DFT results

DFT (PBEsol) gives MgZnO2 (space group R-3m) (-1% uniaxial strain along [1-100]) a total energy per atom referenced to zero strain of 0.803 meV atom⁻¹ and a uniaxial tensile stress (negative in compression) of -2.511 GPa.

DFT (r2SCAN) predicts that GdFe4Al8 (space group I4/mmm) ((001) biaxial strain, ε∥ = -2.4%, ε⊥ = 0) has a magnetic moment per atom of 1.03 μ_B/atom.

WC gives Cd2LaSbO6 (space group R-3) a computed direct band gap of 1.969 eV.

rVV10 predicts that Co3BN3 (space group P4/mmm) (remark: not the ground state) has a magnetic moment per atom of 0.38 μ_B/atom.

SevenNet-l3i5 (machine-learned potential) predicts that Nb2Al3C4 (space group P6_3/mmc) has a C44 of 96.61 GPa, a νH of 0.312, an aggregate compressional wave velocity VP of 8.115 km/s, a S-wave velocity of the polycrystalline material of 4.244 km/s and a Debye temperature (elastic) of 628.0 K.

When PbCO3 (Pnma) is measured, the band gap is 4.4 eV. r2SCAN+rVV10 predicts that cerussite (PbCO3) (space group Pnma) has a computed Eg of 3.53 eV.

DFT (PBE) predicts that TaNbO5 (space group I4mm) (at 2 GPa) (remark: doubtful) has a hole conductivity effective mass (directional harmonic mean) of 1.492 mₑ.

PET-OMat-S (machine-learned potential) gives TiAgGa2 (space group P4/mmm) a frequency of the lowest Γ-point optical mode (negative values denote imaginary frequencies) of 106.2 cm⁻¹.

DFT (PBEsol) predicts that W2MoSi6 (space group C222) (-0.75% biaxial strain in the (001) plane) has a total energy per atom referenced to zero strain of 2.179 meV atom⁻¹ and an avg. in-plane stress (+ = tension) of -3.461 GPa.

DFT (LDA) predicts that Ga2B2N3P (space group P3m1) has a D(E) averaged from about 0.2 eV below to about 0.2 eV above EF of 0.220 states/eV per atom.

DFT (PBEsol) predicts that GeSO3 (space group P21/m) has a mean bond length between the Ge site and its 9 nearest neighbours of 2.772 Å.

DFT (PBEsol) gives Fe2CoPd (space group Cmmm) ((010) biaxial strain, ε∥ = +2%, ε⊥ = 0) a computed Eg of 0.00 eV.

r2SCAN+rVV10 predicts that zinc hexafluorostannate (space group Pm) ((100) biaxial strain, ε∥ = -4.5%, ε⊥ = 0) has a computed Eg of 3.22 eV.

DFT (r2SCAN) predicts that vanadium diiodide (space group P-3m1) has a magnetic moment per atom of 1.00 μ_B/atom.

DFT (r2SCAN) predicts that Sr2Ag2AsPb (space group P-6m2) has a D(E) averaged from about 0.2 eV below to about 0.2 eV above EF of 0.383 states/eV per atom.

Experimentally, CaH2 (Pnma) at ambient pressure has a volume of 12.25 Å³/atom (150 K, diffraction). vdW-DF-C09 predicts that calcium hydride (space group Fm-3m) (at 1.5 GPa) has a mean atomic volume of 12.6 Å^3/atom.

DFT (PBEsol) predicts that ScGaInAlO6 (space group Cm) has a minimum distance from Ga to its nearest neighbors of 1.830 Å and a distance from Ga to its farthest first-shell neighbor of 1.855 Å.

hybrid DFT (HSE06) gives KCrP2O7 (space group C2) (constrained to the KCrAs2O7 lattice) a computed Eg of 4.49 eV.

B3LYP predicts that CsLuScCAs (space group Pmm2) has a computed Eg of 1.71 eV.

MACE-MPA-0 (machine-learned potential) predicts that AlB2-type ThAl2 (ε_[0001] = +2.4%, uniaxial) (remark: without LO-TO splitting) has a maximum zone-center phonon frequency (no LO-TO splitting) of 388 cm⁻¹.

DFT (r2SCAN) predicts that Si8C7Ge (space group Pm) (ε_[001] = +2.4%, uniaxial) has a mean atomic volume of 11.6 Å^3/atom.

r2SCAN+D4 gives ordered In0.75Ga0.25As (space group R3m) (remark: doubtful: it includes the strain energy of another functional's geometry) a formation enthalpy of -0.37 eV per atom.

DFT (PBE) predicts that ordered NiGe0.5Si0.5 (space group Pmn2_1) has a lattice parameter a of 3.399 Å, a lattice constant b of 5.326 Å, a unit-cell parameter c of 5.735 Å, a density of 6.976 g/cm³ and a mean nearest-neighbour (NN) spacing of 2.322 Å.

DFT (PBE) predicts that Ta4AsBr (space group P4mm) has a density of 11.66 g/cm³, a mean nearest-neighbour (NN) spacing of 2.795 Å, a lattice parameter a of 3.381 Å and a mean bond length between the As site and its 5 nearest neighbours of 2.694 Å.

RPBE predicts that Ru2Ni (space group Fm-3m) has a formation enthalpy of 0.81 eV per atom.

PBE+D3(BJ) gives VSnS4 (space group P3m1) a formation enthalpy of -0.65 eV per atom.

rev-vdW-DF2 predicts that MoTaTe4 (space group P-6m2) has a mean atomic volume of 26.1 Å^3/atom.

DFT (PBEsol) predicts that CoRuNi (space group P3m1) has a magnetic moment per atom of 0.00 μ_B/atom.

DFT (LDA) predicts that Sc2MnAlO6 (space group P4/mmm) (remark: doubtful) has a N(EF) of 0.300 states/eV per atom and a maximum local spin moment of 1.986 μB.

LAK predicts that In4Ga2P3Sb3 (space group Cm) (biaxially strained by +1.6% in the (001) plane) has a total energy per atom referenced to zero strain of 4.347 meV atom⁻¹ and an avg. in-plane stress (+ = tension) of 1.477 GPa.

As measured, MnNbO4 (rutile, P42/mnm) has a density of 5.02 g/cm³ (293 K, pycnometry). DFT (PBEsol) predicts that MnNbO4 (space group Cmmm) (remark: not the ground state) has a density of 5.283 g/cm³, a mean nearest-neighbour (NN) spacing of 1.952 Å, a lattice parameter a of 6.476 Å, a lattice constant b of 6.935 Å, a unit-cell parameter c of 2.965 Å and a mean bond length between the Mn site and its 6 nearest neighbours of 2.008 Å.

DFT (PBE) gives BiIn3PAs3 (space group Amm2) a mean atomic volume of 31.0 Å^3/atom.